triclinic Ca4Sn6AlZn [P1, no. 1] was studied in r2SCAN, where its electronic density of states near the Fermi level (within about 0.4 eV) equals 0.435 states/eV per atom, its Hill-averaged shear modulus G_H equals 16.20 GPa, its E_Hill equals 43.45 GPa, its Γ-point frequency of the computational cell's topmost phonon branch equals 249.0 cm-1, its excess enthalpy over a mechanical mixture of Cm Ca2Sn3Al and Cm Ca2Sn3Zn equals 0.138 meV/atom and its ν_VRH equals 0.341.
Zn5S3Te2 [R3m] was studied in PBEsol, where its lowest optical-branch frequency at the BZ center (negative for an imaginary mode) equals 32.86 cm-1, its direction-averaged lattice contribution to the thermal conductivity at room temperature equals 7.481 W/mK, its lattice thermal conductivity κ_⊥ (normal to c) at room temperature equals 8.517 W/mK and its average κ_L at room temperature (isotopically pure) equals 7.694 W/mK.
Within DD-RSH-CAM, Cs4OBrI [I4mm] is found to have a calculated VBM–CBM gap of 3.82 eV.
rhombohedral Hf2CS [R3m, no. 160] was studied in WC (remark: doubtful: the average over energy may be far from the value at the Fermi level itself, and can even change the other way), where its electronic density of states near the Fermi level (within about 0.2 eV) equals 0.110 states/eV per atom.
Within PBEsol, tetragonal Heusler FeRh2Sn (remark: not the ground state) is found to have a V/N of 14.6 Å3/atom.
PbGeP2 [I-42d] was studied in MS0, where its electronic density of states near the Fermi level (within about 0.2 eV) equals 0.021 states/eV per atom.
BaSr2MgO [P4/mmm] was studied in LAK, where its electronic density of states near the Fermi level (within about 0.4 eV) equals 0.614 states/eV per atom.
monoclinic BeIn2SnAs2P2 [C2, no. 5] (at 1 GPa) was studied in HISS+SOC, where its calculated VBM–CBM gap equals 1.71 eV.
orthorhombic SrPtO3 [Cmcm, no. 63] was studied in PBEsol, where its E_f equals -1.64 eV atom⁻¹.
orthorhombic CoPt3O6 [Cmmm, no. 65] (at 8 GPa) was studied in HSE06 (remark: not the ground state), where its net magnetic moment μ equals 0.30 μ_B/atom.
Within MACE-MPA-0 (machine-learned potential), orthorhombic CdTa2O6 [Imm2, no. 44] is found to have a V/N of 13.3 Å3/atom.
orthorhombic MnPd2PtO6 [Cmmm, no. 65] was studied in r2SCAN, where its distance from oxygen to the furthest atom in its first coordination sphere equals 2.139 Å.
Within HSE06, orthorhombic Pd3Cd [Pmm2, no. 25] is found to have a calculated VBM–CBM gap of 0.00 eV.
Within PBEsol, tetragonal HfZr5Rh4Cu2 [I4mm, no. 107] is found to have an electronic density of states near the Fermi level (within about 0.4 eV) of 0.832 states/eV per atom.
Within RPA@r2SCAN, hexagonal SrSn5 [P6/mmm, no. 191] (remark: doubtful: it includes the strain energy of another functional's geometry) is found to have an E_f of -0.24 eV atom⁻¹.
Within HSE06, tetragonal LiAgAl2S4 [I-4, no. 82] (on the lattice of LiAgAl2Se4) is found to have a calculated VBM–CBM gap of 3.33 eV.
BaS2O6 [R3] (on the lattice of CaS2O6) was studied in HSE06+D3(BJ), where its calculated VBM–CBM gap equals 7.46 eV.
Within B1WC, monoclinic Sr2TaNbO7 [Cm, no. 8] is found to have a calculated VBM–CBM gap of 5.65 eV.
trigonal ordered TiS0.5Se1.5 [P-3m1, no. 164] was studied in r2SCAN+rVV10 (remark: without LO-TO splitting), where its highest Γ-point phonon frequency equals 362 cm-1.
thortveitite (Sc2Si2O7) [C2/m, no. 12] (+1% uniaxial strain along [001], other dimensions held) was studied in HSE06, where its calculated VBM–CBM gap equals 6.35 eV.
Within PBEsol+D3(BJ), tetragonal K2O [P42/mnm, no. 136] (remark: doubtful) is found to have an orientationally averaged effective hole mass (harmonic average) of 2.696 m_e.
tetragonal IrRh2Pt [I4/mmm, no. 139] was studied in r2SCAN, where its E_f equals -0.02 eV atom⁻¹.
trigonal SrZnO2 [P3121, no. 152] was studied in r2SCAN+D3(BJ), where its average ε_∞ equals 3.638, its n_avg (long-wavelength limit, mean over directions) equals 1.907 and its birefringence (n_e − n_o) equals 0.005.
Within PBE0, monoclinic MgSn4Se5 [C2/m, no. 12] (on the lattice of MgPb4Se5) is found to have a calculated smallest valence-to-conduction band gap at the same k-point of 1.212 eV.
Au [Fm-3m] (+3% uniaxial strain along [110], other dimensions held) was studied in EAM (force field), where its total energy per atom referenced to zero strain equals 8.726 meV/atom and its applied uniaxial stress (σ > 0 for tension) equals 4.899 GPa.
Within optPBE-vdW, zinc-blende HgTe (+1% uniaxial strain along [111]) is found to have a V/N of 37.6 Å3/atom. In the lab, unstrained HgTe (F-43m) shows a volume of 33.85 Å³/atom (diffraction).
Within optPBE-vdW, monoclinic PtSSe [C2/m, no. 12] (-1.2% biaxial strain in the (100) plane) (remark: without LO-TO splitting) is found to have a highest Γ-point phonon frequency of 317 cm-1.
Within AM05, tetragonal ordered LaHg0.75Zn0.25 [P4/mmm, no. 123] (at 8 GPa) is found to have an electronic density of states near the Fermi level (within about 0.2 eV) of 0.897 states/eV per atom.
trigonal In4N3P [P3m1, no. 156] was studied in AM05, where its electronic density of states near the Fermi level (within about 0.2 eV) equals 0.088 states/eV per atom.
Within LAK, tetragonal Ti2FeIr2PdAl2 [P-4m2, no. 115] (+2% biaxial strain in the (001) plane, other dimensions held) is found to have an electronic density of states near the Fermi level (within about 0.2 eV) of 0.474 states/eV per atom, a spin polarization near the Fermi level of 7.16 % and a max. atomic spin moment m_s of 2.149 μ_B.
Within MS1, orthorhombic SrZn2O3 [Immm, no. 71] is found to have an E_f of -1.87 eV atom⁻¹.
Within HSE06+D3, monoclinic AuPS2 [Pm, no. 6] (+2% biaxial strain in the (100) plane, other dimensions held) is found to have a nearest-neighbor distance averaged over all atoms of 2.113 Å, a minimum distance from P to its nearest neighbors of 1.997 Å and a distance from phosphorus to the furthest atom in its first coordination sphere of 2.290 Å.